Simulation summary

Pb3SnS3Se (R3m) by PBEsol -> energy of formation -0.52 eV/atom
ordered Cd<sub>0.25</sub>Mg<sub>0.75</sub>Te (Pmm2, No. 25) by HSE06 -> calculated smallest direct gap 2.711 eV, median energy of the optical transitions 5.698 eV; vs lab value: Cd0.25Mg0.75Te (alloy, F-43m): band gap 2.8 eV (film)
BeCd3SeTe3 (Amm2) by r2SCAN -> mean electron mass 0.12 m_e
sphalerite-type CdSe, biaxially strained by +0.8% in the (110) plane by HSE06 -> calculated smallest direct gap 1.426 eV, hole mass (harmonic mean over directions) 0.283 m_e, energy relative to the unstrained cell 0.812 meV/atom, mean in-plane stress, positive in tension 0.637 GPa; vs lab value: unstrained CdSe (P63mc): hole mass 0.6 m_e; unstrained CdSe (sphalerite, F-43m): band gap 1.7 eV (300 K, direct)
Cd2GeSe4 (Aem2) by PBEsol (remark: doubtful: it relaxed to a cell whose proportions differ from the given one's by over 8%) -> calculated band gap 0.00 eV
V<sub>2</sub>O<sub>5</sub> (Pbam, No. 55), [010], [001] shear strain component = +4.5% by HSE06 -> calculated band gap 2.51 eV; vs lab value: unstrained V2O5 (Pmmn): band gap 2.23 eV
Ga<sub>4</sub>NPAs<sub>2</sub> (P-4m2, No. 115) by BEEF-vdW -> shear modulus (Hill average) 47.16 GPa, Young's modulus (Hill average) 117.0 GPa, elastic constant C11 144.1 GPa, elastic constant C12 31.36 GPa, elastic constant C13 50.92 GPa, elastic constant C33 120.1 GPa
Sr<sub>2</sub>YScCu<sub>4</sub>Zn<sub>4</sub> (C2/m, No. 12) by PBEsol -> energy of formation -0.22 eV/atom
Lu<sub>2</sub>NbVO<sub>8</sub> (C2, No. 5) by HSE06 -> onset of strong absorption (10 per μm) 4.602 eV, reflectance at 589 nm 15.56 %, refractive index at 589 nm 2.303, extinction coefficient at 589 nm 0.000, refractive index at 193 nm 2.845, extinction coefficient at 193 nm 1.033
Ti2ScN (R-3m), on the lattice of Ti2GaN by MACE-MPA-0 (machine-learned potential) -> shear modulus (Hill average) 58.95 GPa, Young's modulus (Hill average) 162.6 GPa, elastic constant C11 384.9 GPa, elastic constant C12 135.0 GPa, elastic constant C13 169.0 GPa, elastic constant C33 305.2 GPa
BaSe2Te (P-421m) by HSE06 -> volume 30.0 Å³/atom
Cr<sub>3</sub>W<sub>6</sub>Mo<sub>2</sub> (C2/m, No. 12) by PBEsol -> lowest optical phonon at the zone centre (negative if imaginary) 62.98 cm⁻¹
CdPbBiSb (I2<sub>1</sub>2<sub>1</sub>2<sub>1</sub>, No. 24) by r2SCAN -> volume 38.1 Å³/atom
Cs<sub>2</sub>PdH<sub>6</sub> (Fm-3m, No. 225) by WC -> bulk modulus 13 GPa
Mg<sub>3</sub>La<sub>3</sub>Pt<sub>2</sub>Pd (P-62m, No. 189), biaxially strained by -0.5% in the (0001) plane by PBEsol -> volume 22.8 Å³/atom
RbLaAs (Imm2, No. 44) by LDA -> calculated band gap 0.00 eV